First-principles data

Li4(O2)F3 [C2/m]; r²SCAN; V/N 9 Å³/atom
GdFe3B2 [P6/mmm]; r²SCAN; V/N 12 Å³/atom
Sr3RhPt2 [P6_3/mcm]; PBEsol; V/N 27 Å³/atom
cubic dipotassium hexabromoplatinate [Fm-3m]; rev-vdW-DF2; V/N 30 Å³/atom; vs measured: volume 30.80 Å³/atom (diffraction)
Pb3(CN2)S2 [Cmc2_1]; r2SCAN+rVV10; V/N 21 Å³/atom
cubic perovskite SrPdH3; PBEsol; V/N 11 Å³/atom
alpha-caustic soda [Cmcm]; r2SCAN+rVV10; V/N 10 Å³/atom; vs measured: NaOH (P21/m): volume 10.98 Å³/atom (diffraction)
Sr3PbSe3S [Pm-3m]; HSE06; V/N 29 Å³/atom
CaBiI [I4/mmm]; r2SCAN+rVV10; V/N 32 Å³/atom
Zn2VN3 [Cmc21]; r2SCAN+rVV10; V/N 11 Å³/atom
B2O3 [I-43d]; r²SCAN; V/N 7 Å³/atom; vs measured: B2O3 (P3121): volume 9.05 Å³/atom (diffraction)
Tm4IrHg2Cd [P4/mmm]; r²SCAN; V/N 23 Å³/atom